Simulation summary

Task: estimate the PBEsol result for a (0001) slab of β-tin nitride (5.2 Å slab).
Answer: conduction band minimum below the vacuum level 5.6 eV

Q: What does optB86b-vdW give for a (11-20) slab of AlTlPAs (#156) (4.1 Å slab)?
A: The conduction band minimum below the vacuum level is 4.0 eV.

Task: estimate the PBEsol result for a (11-20) slab of Ga5PAs4 (#160) (4.0 Å slab).
Answer: conduction band minimum below the vacuum level 3.7 eV

Q: What does r2SCAN give for a (010) slab of CsGeBr2Cl (#8) (12.0 Å slab)?
A: The conduction band minimum below the vacuum level is 3.0 eV.

Q: What does PBE give for the (100) surface of GeHfO4 (Cmmm) (13.1 Å film)?
A: The conduction band minimum below the vacuum level is 6.7 eV.

Q: What does r2SCAN give for the (001) surface of BaH2 (Pnma) (7.8 Å film)?
A: The conduction band minimum below the vacuum level is 0.8 eV.

Q: What does LDA give for a sheet of BN (P-6m2) (2 layers) (remark: doubtful)?
A: The conduction band minimum below the vacuum level is 1.8 eV.
Experiment gives BN (cubic, F-43m) an electron affinity of -0.3 eV.

Task: estimate the PBE result for a (10-10) slab of wurtzite indium antimonide (#186) (15.9 Å slab).
Answer: conduction band minimum below the vacuum level 3.9 eV
In the lab, InSb (F-43m) shows an electron affinity of 4.59 eV (300 K).

Task: estimate the PBEsol result for the (11-20) surface of InGaN2 (R3m) (8.4 Å film).
Answer: conduction band minimum below the vacuum level 4.6 eV

Task: estimate the HSE06 result for a sheet of ScSnSbTe4 (remark: doubtful: the step to a band edge, which was taken from another method's bands, may not hold here).
Answer: conduction band minimum below the vacuum level 3.6 eV

Task: estimate the r2SCAN result for the (001) surface of HfSnO4 (P21/c) (8.0 Å film).
Answer: conduction band minimum below the vacuum level 3.9 eV

Task: estimate the PBE0@PBE result for a (11-20) slab of AgTaO3 (silver tantalate) (#167) (8.2 Å slab).
Answer: conduction band minimum below the vacuum level 3.1 eV

Task: estimate the r²SCAN+D3(BJ) result for a (010) slab of CaZrS3 (calcium zirconium sulfide) (#62) (7.4 Å slab).
Answer: conduction band minimum below the vacuum level 4.0 eV

Q: What does LDA give for a (11-20) slab of AlGaNAs (#156) (3.5 Å slab)?
A: The conduction band minimum below the vacuum level is 3.3 eV.

Q: What does r²SCAN+rVV10 give for a sheet of Ge2BiSb3Te8 (#8) (N = 2 layers) (remark: doubtful)?
A: The conduction band minimum below the vacuum level is 4.2 eV.

Q: What does LDA give for a (111) slab of cubic lithium sulfide (16.4 Å slab)?
A: The conduction band minimum below the vacuum level is 1.4 eV.

Task: estimate the rVV10 result for a sheet of CdCl2-type CoCl2 (R-3m) (4 layers).
Answer: conduction band minimum below the vacuum level 6.1 eV

Q: What does PBE+D3(BJ) give for a sheet of SnO (tin monoxide) (#31) (N = 2 layers)?
A: The conduction band minimum below the vacuum level is 3.1 eV.
Experiment gives SnO (P4/nmm) an electron affinity of 3.8 eV (printed film about 4 nm thick, UPS).

Task: estimate the LDA result for a sheet of SnSSe (#156) (1 monolayer) (remark: doubtful).
Answer: conduction band minimum below the vacuum level 5.6 eV

Task: estimate the PBE+D3 result for a sheet of Ge2CO2 (#119) (1 monolayer).
Answer: conduction band minimum below the vacuum level 5.9 eV

Task: estimate the r²SCAN+rVV10 result for a (100) slab of AlNO4 (#82) (6.9 Å slab).
Answer: conduction band minimum below the vacuum level 4.6 eV

Q: What does PBE give for a (10-10) slab of MgS (magnesium sulfide) (#186) (7.0 Å slab)?
A: The conduction band minimum below the vacuum level is 3.8 eV.

Q: What does PBE+SOC give for a sheet of WS2 (tungsten disulfide) (#194) (N = 2 layers)?
A: The conduction band minimum below the vacuum level is 4.0 eV.
As measured, WS2 (R3m) has an electron affinity of 3.62 eV (film, 1 layer, inverse photoemission with UPS).

Task: estimate the HSE06 result for a sheet of Ga6Te2SeS3 (remark: doubtful: the run may have ended in a false, metastable or unconverged electronic or spin state).
Answer: conduction band minimum below the vacuum level 3.6 eV

Task: estimate the optB88-vdW result for a (110) slab of SnGe (#216) (H-terminated 6.6 Å slab).
Answer: conduction band minimum below the vacuum level 4.0 eV

Task: estimate the PBE+D3(BJ) result for a sheet of ZrSSe (#156) (N = 2 layers).
Answer: conduction band minimum below the vacuum level 5.2 eV

Task: estimate the r²SCAN+D3(BJ)-ATM result for the (11-20) surface of Li2TaNbO6 (R-3) (5.2 Å film).
Answer: conduction band minimum below the vacuum level 3.3 eV

Q: What does LAK give for a (010) slab of monoclinic hafnia (#14) (10.3 Å slab)?
A: The conduction band minimum below the vacuum level is 1.9 eV.
In experiments on HfO2 (phase not stated), the electron affinity is 2.5 eV.

Q: What does LDA give for a (100) slab of matlockite-type BaFCl (4.4 Å slab)?
A: The conduction band minimum below the vacuum level is 2.2 eV.

Task: estimate the r2SCAN result for a neutral Se monovacancy (4-fold site) in a sheet of Bi2OSe2 (20-atom supercell) (remark: doubtful).
Answer: conduction band minimum below the vacuum level 4.5 eV

Task: estimate the WC result for a (10-10) slab of wurtzite gallium phosphide (#186) (6.7 Å slab).
Answer: conduction band minimum below the vacuum level 3.9 eV
When GaP (F-43m) is measured, the electron affinity is 3.8 eV.

Task: estimate the LDA result for a sheet of InYTe2Cl2 (#7) (1 monolayer) (remark: doubtful).
Answer: conduction band minimum below the vacuum level 4.2 eV